Calculated properties

Compound & Space group & System & Method & Calculated E$_{g}$ (direct) [eV] & measured \\
\hline
SrZrO$_{2}$Br$_{2}$ & P4mm & - & PBE0@PBE & 4.779 & - \\
SrPbSbI & Pmm2 & using the SrPbAsI cell parameters & HSE06@PBE & 1.455 & - \\
PbCdI4 & P3m1 & - & LDA (VWN) & 2.010 & - \\
Hf$_{2}$ZrO$_{6}$ & P-3m1 & - & GGA-PBE & 3.670 & - \\
GaSBr & Pmmn & on the lattice of CrSBr & rev-vdW-DF2 & 1.085 & - \\
RbTaO$_{3}$ (rubidium tantalate) & R3m & - & GGA-PBE & 3.171 & - \\
HfSnO4 & Cmmm & +3% uniaxial strain along [100], other dimensions held & rev-vdW-DF2 & 1.891 & - \\
Mo2W2Se7Te & P3m1 & - & r2SCAN+rVV10 & 0.974 & - \\
Cs$_{6}$OCl$_{4}$ & R-3c & +2% axial strain in the [0001] direction & HSE06@PBE & 3.714 & - \\
Pb$_{2}$BiTaO$_{6}$ & Amm2 & - & GGA-PBEsol & 1.783 & - \\
Ge$_{3}$Si$_{3}$N$_{8}$ & C2 & ε$_{biax}$ = +1% in the (010) plane & DFT-LDA & 2.784 & - \\
Cd$_{2}$ZnSe$_{3}$ & I-4m2 & ε$_{biax}$ = -1% in the (001) plane & PBE0@PBE & 2.152 & unstrained Cd2ZnSe3 (alloy, P63mc): band gap 1.99 eV (295 K, photoluminescence) \\
Ge$_{4}$OS$_{3}$ & Pm & - & HSE06@PBE & 1.895 & - \\
SrCa$_{2}$F$_{6}$ & I4/mmm & +3% [100] uniaxial strain, lateral dimensions fixed & GGA-PBE & 7.181 & - \\
Pb$_{2}$ZrSnO$_{6}$ & R3m & - & revPBE & 2.830 & - \\
GaAlSb$_{2}$ & Cm & -1.5% axial strain in the [010] direction & HSE06@PBE & 1.205 & - \\